Simulation summary

| crystal | symmetry | system | theory | remark | result | observed |
|---|---|---|---|---|---|---|
| KCuO | I4/mmm, #139 | - | DFT (PBEsol) | - | atomic volume 19.4 Å^3/atom | volume 19.82 Å³/atom (diffraction) |
| TlCaCl3 | Pm-3m | on the lattice of CsCaCl3 | GW (G₀W₀@PBE) | - | theoretical smallest valence-to-conduction band gap at the same k-point 6.337 eV | - |
| orthorhombic NiGe | Pnma | - | PET-OMat-S (machine-learned potential) | - | atomic volume 13.6 Å^3/atom | volume 13.40 Å³/atom (diffraction) |
| rock-salt lithium chloride | Fm3̄m, #225 | - | DFT (PBEsol) | - | a-axis length 5.064 angstrom; theoretical density 2.168 g/cm3; mean nearest-neighbour (NN) spacing 2.532 angstrom; shortest Cl–X distance (X in the first shell) 2.532 angstrom; longest Cl bond length in the first coordination shell 2.532 angstrom | a = 5.13 Å (rock-salt (B1), 298 K), density 2.068 g/cm³ (rock salt, 295 K, X-ray density) |
| tantalum metal | Im3̄m, #229 | - | LAK | - | elastic stiffness c44 84.70 GPa; Poisson's ratio νH in the Hill approximation 0.353; polycrystalline longitudinal elastic wave velocity vl 4.191 km/s; aggregate shear-wave velocity VS 1.995 km/s; Debye characteristic temperature from elastic data 250.4 K | C44 82 GPa (bcc), Poisson's ratio 0.334, longitudinal speed of sound 4100 m/s (bcc), transverse speed of sound 2090 m/s (isotropic, derived from tabulated elastic moduli), Debye temperature 240 K (low-temperature value) |
| rutile TiO2 | P42/mnm | +2.4% biaxial strain in the (100) plane | GW (G₀W₀@LDA) | - | theoretical energy gap 3.07 eV | unstrained TiO2 (rutile, P42/mnm): band gap 3.0 eV (bulk) |
| LuY | R3̄m, #166 | - | SevenNet-l3i5 (machine-learned potential) | - | Debye characteristic temperature from elastic data 155.4 K | - |
| 2H-zinc(II) selenide | - | +1% [0001] uniaxial strain | Stillinger-Weber (force field) | - | strain energy 0.564 meV per atom; uniaxial stress (tension positive) 0.804 GPa | - |
| AlPb | C2/m, #12 | - | EAM (force field) | - | atomic volume 24.5 Å^3/atom | - |
| ordered ReSe₀.₅Te₁.₅ | P3m1, #156 | - | r2SCAN meta-GGA | - | magnetization M 0.30 μ_B/atom | - |
| Pd6GeSi2 | P-62m | +1.5% uniaxial strain along [11-20] | SevenNet-0 (machine-learned potential) | doubtful: it relaxed to a cell whose proportions differ from the given one's by over 8% | atomic volume 15.0 Å^3/atom | - |
| ordered Cd₀.₇₅Hg₀.₂₅S | P3m1, #156 | +2% [112̄0] uniaxial strain | PBE0@PBE | - | theoretical smallest valence-to-conduction band gap at the same k-point 2.126 eV | - |
| Na₃SbTe₄ | Pm3̄m, #221 | using the Ag₃SbTe₄ cell parameters | DFT (PBEsol) | doubtful | DOS within ~0.2 eV of EF 0.646 states/eV per atom | - |
| Ca₂Bi₂Se₅ | P3̄m1, #164 | - | rev-vdW-DF2 | - | atomic volume 27.8 Å^3/atom | - |
| platinum | Fm3̄m, #225 | - | DFT-LDA | - | atomic volume 14.7 Å^3/atom | volume 15.09 Å³/atom (diffraction) |
| rock-salt hafnium monocarbide | - | -2% [001] uniaxial strain | DFT (PBEsol) | - | atomic volume 12.1 Å^3/atom | - |
| stishovite (silicon dioxide) | - | -3.6% strain along the [110] axis, no transverse cell relaxation | GW (G₀W₀@LDA) | - | theoretical smallest valence-to-conduction band gap at the same k-point 8.529 eV | unstrained SiO2 (P42/mnm): optical gap 8.75 eV (single crystal, 290 K, optical absorption threshold) |
| Nb₂CrSe₄ | C2/m, #12 | - | DFT (PBE) | doubtful | DOS within ~0.2 eV of EF 0.854 states/eV per atom | - |
| Al4PAs3 | Pc | - | PBE+D3 | doubtful: it includes the strain energy of another functional's geometry | E_f -0.52 eV atom⁻¹ | - |
| B20 ruthenium monosilicide | - | - | DFT-LDA | - | lowest zone-center optical phonon frequency (negative if imaginary) 164.0 cm^-1 | - |
| Hf3TiO8 | P-43m | - | MACE-MPA-0 (machine-learned potential) | - | atomic volume 10.9 Å^3/atom | - |
| MnCo₇ | P4/mmm, #123 | under biaxial strain of +2.4% in the (001) plane | DFT (PBE) | - | magnetization M 1.48 μ_B/atom | - |
| TaWP₂Cl₂ | P6̄m2, #187 | - | PBE+D3(BJ) | - | theoretical density 7.951 g/cm3; mean nearest-neighbour (NN) spacing 2.554 angstrom; a-axis length 2.998 angstrom; lattice constant c 13.35 angstrom; mean Ta-site bond distance (CN = 6) 2.584 angstrom | - |
| KNaFe₄As₄ | Cmmm, #65 | FM state | DFT-LDA | - | DOS within ~0.2 eV of EF 0.936 states/eV per atom; spin polarisation in the vicinity of the Fermi level -61.36 %; largest local magnetic moment (spin contribution) 0.757 μ_B | - |